Simulation summary

Crystal	Space group	System	Functional	Remark	Result	measured
Sc2NiAl	No. 123	(1 1 0) surface plane, 6.8 Å thick film	PBEsol	-	workfunction 3.9 eV	-
CuIn2AsS2	No. 119	(1 0 0) surface plane, 10.2 Å thick film	r2SCAN	-	avg. NN distance rNN 2.415 Å; film thickness measured between the outermost atomic centers 8.984 Å; min. internuclear distance 2.243 Å	-
Zn5Se3Te2	No. 160	Se_{Te}⁰ (site 1 of 2), 40-site supercell, all Δμ = 0 relative to the elemental phases	LDA	doubtful: it includes the strain energy of another functional's geometry	formation energy E_f -0.4 eV	-
B2 PdAl	Pm-3m	Nb substituting for Al, 1 in 16	LDA	doubtful: it includes the strain energy of another functional's geometry	ΔE_sub 2.4 eV	-
CrPt	No. 123	Cr_{Pt}⁰, 32-atom supercell, Cr-rich conditions	r2SCAN	not the ground state; doubtful: it includes the strain energy of another functional's geometry	formation energy E_f -0.4 eV	-
Ba3Mg2Al7	No. 12	Li_{Mg}, 1 out of 6	AM05	doubtful: it includes the strain energy of another functional's geometry	ΔE_sub 0.0 eV	-
TaMoWAl	I4/mmm	-	HSE06	-	compression modulus 201 GPa	-
vanadium sesquisulfide (V2S3)	No. 167	-	HISS	-	calculated bandgap 0.0 eV	-
K2NiF4-type strontium orthotitanate	-	Fe_{Ti}, 1 out of 5	B3LYP	doubtful	calculated maximum bandgap in the neighbourhood of the Fermi energy 3.431 eV	undoped Sr2TiO4 (I4/mmm): band gap = 3.25 eV (powder, photoelectrochemical photocurrent spectrum)
CoNi3Cu2	No. 31	-	PET-OMat-S (machine-learned potential)	-	V/N 11 Å3/atom	-
Y3Ru2Au	No. 123	Li_{Au}, 1 out of 4	HSE06	doubtful: it includes the strain energy of another functional's geometry	ΔE_sub 1.4 eV	-
Ba4Ga	No. 87	(0 0 1) surface plane, 12.5 Å thick film	r2SCAN	-	avg. NN distance rNN 3.406 Å; film thickness measured between the outermost atomic centers 10.60 Å; min. internuclear distance 3.328 Å	-